formula	symmetry	system	experiment	theory	remark	result
Hg2GaAlO4	P-3m1, trigonal	-	-	WC	doubtful	DOS within ~0.2 eV of EF 0.466 states/eV per atom
NaCsGeCl6	F-43m, cubic	-	-	HSE06@PBE	-	calculated Eg 2.8 eV
Cd2ZnTe3	I-4m2, tetragonal	P = 4 GPa	-	GGA-PBEsol	-	volumetric change -7.278 %
MnFePtCo5	Pmmm, orthorhombic	uniaxial strain ∥ [001]: -1.2%	-	BLYP	-	DOS within ~0.2 eV of EF 1.505 states/eV per atom; spin polarization ratio near the Fermi energy -3.52 %; maximum local spin moment 2.498 μ_B
Hg3Cd	P63/mmc	on the lattice of Ag3Cd	-	GGA-PBE	doubtful	DOS within ~0.2 eV of EF 0.273 states/eV per atom
MgB2CGe	Pmn21, orthorhombic	same cell size and shape as CdB2CGe	-	GGA-PBEsol	-	average nearest-neighbor distance ⟨dNN⟩ 1.976 angstrom; average of the 9 shortest interatomic distances from the Mg site 2.530 angstrom
CoCuGeSi	Pm, monoclinic	uniaxial strain ∥ [010]: +1.6%	-	MACE-MPA-0 (machine-learned potential)	-	atomic volume 13 A^3/atom
Ge	-	-	volume 22.63 Å³/atom (diffraction)	CHGNet 0.3.0 (machine-learned potential)	-	atomic volume 24 A^3/atom
AuInS2	P3m1, trigonal	-	-	MACE-MPA-0 (machine-learned potential)	-	atomic volume 26 A^3/atom
MgCd2Te3	I-4m2, tetragonal	-	-	GGA-PBE	doubtful	static k value 11
HfMoS3	P21/m	-	-	MACE-MPA-0 (machine-learned potential)	-	atomic volume 18 A^3/atom
KBaI3	P4/mbm	-	-	PET-MAD-S 1.6 (machine-learned potential)	-	ΔHf -2.0 eV atom⁻¹
Ag2NiSn	Fm-3m, cubic	-	-	GGA-PBEsol	-	a-axis length 6.390 angstrom; volumetric mass density 10.01 g/cm3; average nearest-neighbor distance ⟨dNN⟩ 2.767 angstrom; shortest center-to-vertex distance in the Ag coordination polyhedron 2.767 angstrom; d_max from Ag to its first coordination shell 2.767 angstrom
BaSeO4	F-43m, cubic	same cell size and shape as BaSO4	-	MACE-MPA-0 (machine-learned potential)	-	bulk modulus 76 GPa
InS	-	sheet	-	PET-MAD-S 1.6 (machine-learned potential)	without LO-TO splitting	highest-frequency Γ mode without LO–TO splitting 292 cm-1
HfTiN2	P4/mmm	-	-	vdW-DF-cx	-	DOS within ~0.2 eV of EF 0.405 states/eV per atom; avg. Fermi velocity vF 7.419 10⁵ m/s
InGa3Al2N6	Cm	-	-	PET-OMat-S (machine-learned potential)	-	lowest optical phonon frequency at Γ (imaginary shown as negative) 105.6 cm-1
Cr3Si-type Mo3Pt	-	-	-	GGA-PBEsol	doubtful: it includes the strain energy of another functional's geometry	ΔHf -0.1 eV atom⁻¹
Ti4VN5	Immm	-	-	rSCAN	-	DOS within ~0.2 eV of EF 0.497 states/eV per atom
M-YTaO4	-	-	-	SevenNet-l3i5+D3(BJ) (machine-learned potential)	-	ΔE relative to P-4m2 -223.7 meV per atom
Ruddlesden–Popper Ba3Sn2O7	-	-	-	GGA-PBEsol	-	atomic volume 15 A^3/atom
MgMnAlO4	Imma, orthorhombic	-	-	PBE+U	-	atomic volume 10 A^3/atom
W7Co	Cmmm, orthorhombic	-	-	EAM (force field)	-	bulk modulus 264 GPa
Sc3MnBC3	Cm	-	-	GGA-PBE	-	DOS within ~0.2 eV of EF 0.507 states/eV per atom; spin polarization ratio near the Fermi energy -17.25 %; maximum local spin moment 2.042 μ_B